crystal; symmetry; case; method; remark; result; lab value
AgLiTa2S6; Cmmm; -; optB88-vdW; -; volume per atom 20.1 Å³ per atom; -
CsFeTiF6; Imma; -; PBE+U; -; volume per atom 17.2 Å³ per atom; -
Ba2SnTiO6; Fm-3m; -1% biaxial strain in the (001) plane; rigid-ion Morse (force field); -; minimum optical phonon frequency ω_min at the Γ point (imaginary modes negative) 125.6 1/cm; -
CuSnO2; P4mm; -; PBE; doubtful; "near-Fermi-level density of states (DOS, window half-width ≈ 0.2 eV) 0.406 states/eV per atom; average v_F 3.472 10⁵ m/s"; -
LaNbO4; I41/a; -1% biaxial strain in the (001) plane; PBEsol; doubtful: the k-points may have missed a band edge, or a crossing of bands; effective mass of electrons 2.56 m0; -
InGa4YN6; Cm; -; PET-OMAD-S (machine-learned potential); without LO-TO splitting; ω_max(Γ) 693 1/cm; -
MgAl4SnN6; Cm; -; PBEsol; -; heat of formation -1.15 eV/atom; -
ordered AlSe0.5S0.5; P3m1; -; PBE+D3(BJ); -; heat of formation -0.78 eV/atom; -
ordered GaSb0.25As0.75; P-43m; +1.5% uniaxial strain parallel to [110]; PET-OMAD-S (machine-learned potential); -; "strain energy E_s 1.520 meV/atom; uniaxial normal stress (compression negative) 1.335 GPa"; -
ordered AgSbS1.5Te1.5; Cm; -; PBE; -; "cell length a 10.30 Å; b lattice parameter 8.257 Å; cell parameter along the c axis 8.071 Å; mass density 5.233 g/cm^3; average distance from each atom to its closest neighbor 2.589 Å; conventional unit cell angle β 119.9 °"; -
spinel MgLu2S4; -; relaxed from Fd-3m; PBEsol; -; "mass density 5.212 g/cm^3; average distance from each atom to its closest neighbor 2.518 Å; cell length a 10.86 Å; d_min(Mg–any atom) 2.465 Å"; a = 10.95 Å (spinel)
potassium tetrachloropalladate; P4/mmm; +2.4% (100) biaxial strain; PET-OMAD-S (machine-learned potential); -; "strain energy E_s 3.017 meV/atom; mean in-plane stress (negative in compression) 0.670 GPa"; -
BiSbSe3; -; nanosheet; PBE+D3(BJ); -; conduction band minimum below the vacuum level 4.96 eV; -
Al5P4Bi; I-4; -; GFN1-xTB (tight binding); without LO-TO splitting; ω_max(Γ) 340 1/cm; -
GeSiN2O; Cc; -; PBEsol; -; "mass density 3.724 g/cm^3; average distance from each atom to its closest neighbor 1.709 Å; cell length a 11.47 Å; b lattice parameter 9.167 Å; cell parameter along the c axis 5.636 Å; conventional unit cell angle β 119.4 °"; -
MgZnO2; P3m1; -; LDA; without LO-TO splitting; ω_max(Γ) 560 1/cm; -
ordered W0.25Mo0.75Se0.25Te1.75; Pm; -; LDA; -; near-Fermi-level density of states (DOS, window half-width ≈ 0.4 eV) 0.336 states/eV per atom; -
ordered PtIrSi0.5Ge1.5; Pm; -; PBE; -; volume per atom 16.0 Å³ per atom; -
CdHgSe2; P-4m2; +1% biaxial strain in the (001) plane, other dimensions held; PBE; -; "strain energy E_s 1.686 meV/atom; mean in-plane stress (negative in compression) 0.877 GPa"; -
SiZrO4; Cmmm; -; PBEsol; without LO-TO splitting; ω_max(Γ) 837 1/cm; SiZrO4 (zircon, tetragonal, I41/amd): highest zone-centre phonon = 1008 cm⁻¹ (Raman spectroscopy)
ordered Sc0.25Ga0.25Al0.5N; P-42m; 15 GPa; PBEsol; -; "cell length a 4.399 Å; cell parameter along the c axis 4.465 Å; mass density 4.317 g/cm^3; average distance from each atom to its closest neighbor 1.891 Å; minimum distance from N to its nearest neighbors 1.866 Å; largest N–ligand distance in the first coordination shell 2.008 Å"; -
ordered Ge0.75Si0.25O2; P2/m; +0.8% (010) biaxial strain; PW91; -; theoretical direct band gap 1.788 eV; -
ordered Ga0.5Al0.5N; P3m1; -; PBEsol; -; heat of formation -1.02 eV/atom; -
Ca2CoSi2O7; P-421m; no spin; PBE; -; E − E(FM start) 1804 meV per Co atom; -
ordered TiTa0.5Nb0.5Ru2; P4/mmm; +2% axial strain along [110] at fixed cross-section; PET-OMAD-S (machine-learned potential); -; "strain energy E_s 5.248 meV/atom; uniaxial normal stress (compression negative) 5.591 GPa"; -
1T-platinum diselenide; P-3m1; +1.5% (0001) biaxial strain; PBE; -; near-Fermi-level density of states (DOS, window half-width ≈ 0.2 eV) 0.252 states/eV per atom; -
WAg; Cmmm; -; EAM (force field); -; volume per atom 17.0 Å³ per atom; -
ordered In0.4Ga0.6As; R3m; +1.5% (0001) biaxial strain; PET-MAD-S 1.6+D3(BJ) (machine-learned potential); -; "strain energy E_s 4.293 meV/atom; mean in-plane stress (negative in compression) 1.839 GPa"; -
Al2Ga4P3As3; P1; -; r2SCAN; -; "cell length a 6.815 Å; b lattice parameter 6.815 Å; cell parameter along the c axis 6.818 Å; mass density 4.178 g/cm^3; average distance from each atom to its closest neighbor 2.388 Å; minimum distance from As to its nearest neighbors 2.426 Å"; -
hexagonal copper(II) selenide; -; +2.4% uniaxial strain parallel to [0001]; PET-OMat-S (machine-learned potential); -; volume per atom 20.8 Å³ per atom; unstrained CuSe (P63/mmc): volume = 19.31 Å³/atom (diffraction)
BAl3As4; Amm2; +3% biaxial (100) strain at constant perpendicular cell length; PBE; -; theoretical direct band gap 0.198 eV; -
ordered CaZr0.5Ti0.5O3; P4/mmm; -; PBE; -; minimum optical phonon frequency ω_min at the Γ point (imaginary modes negative) -206.1 1/cm; -